We ran DFT-HSE06 on CsBa2La4Al3Ti2Ta2O22 [P21/c] and found that its calculated minimum direct band gap is 3.75 eV.

When Tl3InSn3O12 [P-1] is calculated with DFT-HSE06, the calculated minimum direct band gap is 1.56 eV.

We ran DFT-HSE06 on barium iron tantalate (Ba2FeTaO6) [#225] and found that its calculated minimum direct band gap is 3.48 eV, its calculated density is 7.61 g cm⁻³ and its signed distance to the hull of all other phases (positive above) is -26 meV/atom.

We ran DFT-HSE06 on sulvanite-type copper tantalum telluride and found that its calculated minimum direct band gap is 2.25 eV.

We ran DFT-HSE06 on Ba3MgGe2O8 [#147] and found that its calculated minimum direct band gap is 5.79 eV and its bandgap calculated with spin–orbit coupling (SOC) is 5.73 eV.

When Li6TlSn8Br24 [#5] is calculated with HSEsol, the calculated minimum direct band gap is 1.53 eV, the bandgap calculated with spin–orbit coupling (SOC) is 1.54 eV, the calculated density is 4.19 g cm⁻³ and the signed distance to the hull of all other phases (positive above) is 65 meV/atom.

When RhAsSe [#146] is calculated with DFT-HSE06, the calculated minimum direct band gap is 1.54 eV and the bandgap calculated with spin–orbit coupling (SOC) is 1.09 eV.

We ran DFT-HSE06 on SrMgBe4As4 [#164] and found that its calculated minimum direct band gap is 1.71 eV and its bandgap calculated with spin–orbit coupling (SOC) is 0.86 eV.

In the lab, MgTiNi2Sb2 (alloy, F-43m) shows a band gap of 0.22 eV (thermal activation of electrical conductivity). We ran DFT-HSE06 on MgTiNi2Sb2 [I-42d] and found that its calculated minimum direct band gap is 0.53 eV, its calculated density is 6.87 g cm⁻³ and its signed distance to the hull of all other phases (positive above) is -90 meV/atom.

When Sc3AsSe3 [#214] is calculated with DFT-HSE06, the calculated minimum direct band gap is 0.60 eV and the bandgap calculated with spin–orbit coupling (SOC) is 0.45 eV.

We ran DFT-HSE06 on Li2ScHfN3 [#14] and found that its calculated minimum direct band gap is 2.50 eV and its bandgap calculated with spin–orbit coupling (SOC) is 2.36 eV.

When Zn11Fe6Ti6O32 [R32] is calculated with r2SCAN+U, the calculated minimum direct band gap is 2.23 eV.

When Y3O3(O2)2 [Cm] is calculated with DFT-HSE06, the calculated minimum direct band gap is 1.94 eV.

We ran DFT-HSE06 on Na2(NO2)(NO3) [#5] and found that its calculated minimum direct band gap is 4.69 eV.

When GdMgBO4 [#14] is calculated with DFT-r2SCAN, the calculated minimum direct band gap is 4.56 eV.

We ran r2SCAN+rVV10 on CsLi11TaSb3S16 [#2] and found that its calculated minimum direct band gap is 2.56 eV.

We ran DFT-HSE06 on SrTeO3 [P21/c] and found that its calculated minimum direct band gap is 5.07 eV.

When ThP2S6 [#84] is calculated with DFT-HSE06, the calculated minimum direct band gap is 3.60 eV, the bandgap calculated with spin–orbit coupling (SOC) is 3.49 eV, the calculated density is 3.27 g cm⁻³ and the signed distance to the hull of all other phases (positive above) is -26 meV/atom.

As measured, Ba0.5Sr0.5TiO3 (alloy, Pm-3m) has an optical gap of 3.96 eV (film). As measured, Ba0.5Sr0.5TiO3 (alloy, Pm-3m) has a smallest direct gap of 3.96 eV (film, optical transmittance). We ran DFT-HSE06 on ordered Ba0.5Sr0.5TiO3 [#107] and found that its calculated minimum direct band gap is 3.34 eV and its bandgap calculated with spin–orbit coupling (SOC) is 3.34 eV.

We ran DFT-HSE06 on Y2SeS2 [#73] and found that its calculated minimum direct band gap is 2.82 eV and its bandgap calculated with spin–orbit coupling (SOC) is 2.79 eV.

When ordered CsK0.75Na0.25WS4 [#1] is calculated with HSE06+D3, the calculated minimum direct band gap is 2.65 eV, the bandgap calculated with spin–orbit coupling (SOC) is 2.64 eV, the calculated density is 4.00 g cm⁻³ and the signed distance to the hull of all other phases (positive above) is 21 meV/atom.

When Cu2Ta3HS6 [P63/mcm] is calculated with DFT-HSE06, the calculated minimum direct band gap is 0.92 eV.

When Tl2PuO4 [#55] is calculated with DFT-HSE06, the calculated minimum direct band gap is 1.66 eV.

When KMo2O4F5 [#11] is calculated with HSE06+D3, the calculated minimum direct band gap is 5.39 eV, the bandgap calculated with spin–orbit coupling (SOC) is 4.48 eV, the calculated density is 3.75 g cm⁻³ and the signed distance to the hull of all other phases (positive above) is 3 meV/atom.